Simulation summary

## (10-10)-oriented WTi2O6 surface (#162), 8.6 Å film
DFT-r2SCAN results
density of states within about 0.2 eV of the Fermi level: 0.323 states/eV per atom
spin polarisation near the Fermi level: 89.47 %
largest spin moment on one atom: 0.681 μB

## (110)-oriented Nb5Mn4Ru surface (#123), 6.5 Å film
DFT-r2SCAN results
magnetic moment: 0.60 μB per atom

## Sr3Ti2RhO9 (P-3m1), V substituting for Ti, 1 in 6
PBEsol+DMFT results
largest lasting moment of a d shell in the paramagnet: 0.467 μB
largest instantaneous moment of a d shell: 1.433 μB

## Ti2TaNi2Al5 (#127)
AM05 results
remark: doubtful: it includes the strain energy of another functional's geometry
formation energy: -0.43 eV per atom

## (100)-oriented Pb2Cd2SnSe5 surface (#166), 10.7 Å film
DFT (LDA) results
remark: doubtful: it includes the strain energy of another functional's geometry
surface energy: 0.67 J/m²

## BaSO4 (Pnma), (100) surface, 13.3 Å film
HSE12+SOC results
electron affinity: 0.49 eV

## Sr2MgAg3Bi4 (#115), neutral magnesium self-interstitial, 30-atom cell
DFT-PBEsol results
density of states within about 0.4 eV of the Fermi level: 0.326 states/eV per atom

## (100)-oriented ZrTiSn surface (#139), 7.9 Å film
PBEsol+DMFT results
largest lasting moment of a d shell in the paramagnet: 0.954 μB
largest instantaneous moment of a d shell: 1.870 μB
mass enhancement of the quasiparticles: 1.441

## ordered SrS0.25Te0.625Se0.125 (#71)
MACE-MPA-0+D3(BJ) (machine-learned potential) results
formation energy: -1.90 eV per atom

## (110)-oriented ScCuSnS3 surface (#36), 7.2 Å film
HSE12 results
theoretical smallest direct gap: 2.550 eV

## SrAgZn (#189)
DFT-r2SCAN results
density of states within about 0.4 eV of the Fermi level: 0.607 states/eV per atom

## fergusonite LuNbO4 (C2/c), Sb substituting for Lu, 12.5% Sb
DFT-HSE06 results
theoretical widest gap near the Fermi level: 3.750 eV
theoretical gap between filled and empty levels: 3.750 eV

## ScNiGa4 (#11), cadmium incorporated on the gallium sublattice (2-fold site), 1 in 16
DFT-r2SCAN results
density of states within about 0.4 eV of the Fermi level: 0.293 states/eV per atom

## Pt2Cu3 (#84), neutral copper monovacancy (next to 6 Cu and 6 Pt), 40-atom cell
optB88-vdW results
density of states within about 0.4 eV of the Fermi level: 0.649 states/eV per atom

## AlInSe5 (#9)
PET-MAD-S 1.6+D3(BJ) (machine-learned potential) results
shear modulus (Hill average): 9.87 GPa
Young's modulus (Hill average): 25.20 GPa
highest zone-centre vibration of the computed cell: 415.1 cm⁻¹
energy of mixing from In2Se5 and Al2Se5 in the Cc structure: 10.30 meV/atom
Poisson's ratio (Hill average): 0.276
longitudinal speed of sound in a polycrystal: 2.574 km/s

## (010)-oriented Ga3Al2NP4 surface (#8), 3.7 Å film
DFT-HSE06 results
theoretical band gap: 3.13 eV

## (100)-oriented Cs2SnBrI3 surface (#71), 8.6 Å film
DFT-HSE06 results
ionization energy: 4.90 eV

## (001)-oriented SrPdIn surface (#62), 8.5 Å film
DFT-r2SCAN results
surface energy: 0.89 J/m²

## LaPd4ZnAl2 (#166)
DFT-r2SCAN results
lattice constant a: 4.268 Å
lattice constant c: 26.75 Å

## HfPtS3Se (#6), two-dimensional (2D) nanosheet, 1 layer
r²SCAN+D3(BJ) results
remark: doubtful
electron affinity: 5.27 eV

## tetragonal SnTiO3, aluminum incorporated on the tin sublattice, 25% Al
DD-r²SCANH results
theoretical widest gap near the Fermi level: 1.645 eV
theoretical gap between filled and empty levels: 0.904 eV
net spin moment of the cell: 0.991 μB
largest spin moment on one atom: 0.349 μB
lab value: undoped SnTiO3 (R-3): band gap = 1.82 eV (powder, diffuse reflectance)

## MgNiSi3 (#12), iron incorporated on the nickel sublattice, 1 in 10
DFT-PBEsol results
substitution energy: 0.17 eV

## YCuSi (#194), germanium incorporated on the silicon sublattice, 1 in 8
r²SCAN+SOC results
density of states within about 0.4 eV of the Fermi level: 0.408 states/eV per atom

## Ti3Ir (#71)
DFT-PBEsol results
bulk modulus: 174 GPa

## (001)-oriented cadmium metagermanate surface (#15), 10.5 Å film
DFT-HSE06 results
electron affinity: 4.51 eV

## YHfSb (#129), neutral interstitial hydrogen atom, 24-atom cell
DFT (LDA) results
density of states within about 0.4 eV of the Fermi level: 0.743 states/eV per atom

## Y3Sc5N8 (#12), carbon incorporated on the nitrogen sublattice (site 1 of 4), 1 in 16
DFT-HSE06 results
remark: doubtful: it includes the strain energy of another functional's geometry
substitution energy: 4.47 eV

## (101)-oriented CaY2O2 surface (#139), 11.3 Å film
MACE-MPA-0 (machine-learned potential) results
surface energy: 0.62 J/m²

## (110)-oriented NbCoNiAl surface (#216), 6.3 Å film
DFT-HSE06 results
remark: doubtful
work function: 4.55 eV

## Ge2Bi2STe4 (#160), neutral germanium monovacancy (next to 3 Te), 36-atom cell, from the pure elements
rVV10 results
formation energy: 1.18 eV

## Sc2ZrAlC (#123), boron incorporated on the carbon sublattice, 1 in 6
DFT-r2SCAN results
density of states within about 0.4 eV of the Fermi level: 0.370 states/eV per atom

## NiAu4Cu5 (#123)
MACE-MPA-0 (machine-learned potential) results
volume: 14.4 Å³ per atom